DFT results

compound; space group; case; theory; remark; theoretical band gap [eV]; experimental value
InGeAsS; P3m1; -; CAM-B3LYP; -; 3.40; -
CsAlSbH; R3m; -; r²SCAN+D3(BJ); -; 2.10; -
NbMo5Pt2; P-4m2; -; PBEsol+DMFT; -; 0.00; -
InB4PSb4; I-4; -; DFT-HSE06; -; 1.27; -
Bi2ScAlO6; R3; -; WC; -; 2.91; -
LiIrSe2; R-3m; on the lattice of LiIrS2; DFT-PBEsol; -; 0.45; -
LT-TiPtGe; -; under uniaxial strain of -0.75% in the [110] direction; evGW@r²SCAN; -; 1.38; -
AgZn2GaSe4; I-42m; under uniaxial strain of +1.2% in the [110] direction; DFT-HSE06; -; 1.75; -
AlB4N5; Imm2; pressure: 6 GPa; DFT-HSE06; -; 4.68; -
MgZnO2; R3m; -2% biaxial strain in the (0001) plane; HSE06@PBE; -; 3.50; Mg0.5Zn0.5O (alloy): band gap = 4.5 eV (film)
MgRh2In; Fm-3m; -; DFT-HSE06; -; 0.00; -
Sc2NiP; Amm2; -; r²SCAN-L; -; 0.00; -
ordered Mg0.5Zn0.5Te; P-4m2; under uniaxial strain of +2.4% in the [001] direction; DFT-HSE06; -; 2.45; -
ScCdNi4; F-43m; under uniaxial strain of +1% in the [001] direction; DFT-HSE06; -; 0.00; -
Al3Ga2PAs4; Imm2; at 1 GPa; DFT-HSE06; -; 2.03; -
Pb2Bi2STe4; R3m; -; TASK; -; 0.63; -
Ga2AlPSb2; P3m1; -; WC; doubtful: the gap is so narrow that the bands may be crossed or inverted; 0.12; -
K2AgIrCl6; P-3m1; -; DFT-HSE06; -; 3.48; -
SrMgZn2H4F4; Cmmm; -; DFT-r2SCAN; -; 3.76; -
Cu2CdSiS4; Pmn21; +1.5% uniaxial strain along [010], other dimensions held; M05-2X; -; 5.01; unstrained Cu2CdSiS4 (Pmn21): band gap = 2.52 eV (powder, UV/Vis/NIR diffuse reflectance)
BaO4; C2/c; -; vdW-DF2; -; 0.00; -
ordered Sc0.25In0.5Al0.25N; Cmmm; uniaxially strained by -3% along [001], zero transverse strain; DFT-r2SCAN; -; 1.51; -
Sn3PbS3Se; Cm; -; DFT-HSE06; -; 0.39; -
BeCdZn2S4; R3m; -; revM06; -; 4.40; -
cesium lead tribromide; Cmcm; -; B3LYP; -; 4.18; -
ordered RbNaS0.5Te0.5; P4mm; -; DD-RSH-CAM; -; 3.55; -
AlBN2; R3m; -; DFT-HSE06; -; 4.20; -
LaAlTe2; Pm; -1.2% uniaxial strain along [001]; DFT-r2SCAN; -; 0.60; -
ZnMoN2; P63/mmc; (10-10)-plane biaxial strain: -1.5%; HSE12s; -; 1.03; -
ordered Mg0.5Cd0.5S0.75Se0.25; P3m1; -; HISS; -; 2.77; -
ordered In0.25Ga0.5Al0.25P; P-42m; keeping the InGa2AlAs4 lattice; DFT-HSE06; -; 1.71; -
CoNiCuAl2; P3m1; [0001]–[1-100] shear strain: +3%; HISS; -; 0.00; -